DFT results

delta-gallium(II) selenide, atomically thin sheet, 3 layers; DFT-HSE06; computed E_g (direct) 2.122 eV; vs measured: GaSe (P63mc): band gap 2.3 eV (film, 3 layers, 77 K, scanning tunnelling spectroscopy)
BiSbSeTe2 [R3m], sheet, 2 layers; HSEsol; computed E_g (direct) 0.737 eV
3R-MoSSe [R3m], atomically thin sheet, 1 layer; HSEsol; computed E_g (direct) 2.169 eV
(11-20) CCaFKO3 surface [P-6m2], 10.3 Å film; WC; computed E_g (direct) 4.372 eV
bismuth(III) telluride [R-3m], atomically thin sheet, 3 layers; revPBE+D3(BJ); computed E_g (direct) 0.537 eV; vs measured: bulk Bi2Te3 (R-3m): smallest direct gap 0.18 eV
Ge3Si2Sn [Imm2]; HSE06@PBE; computed E_g (direct) 1.160 eV
Al3AsP2 [Imm2]; HSE06@PBE; computed E_g (direct) 2.282 eV
(100) ORb surface [Immm], 10.4 Å film; WC; computed E_g (direct) 1.030 eV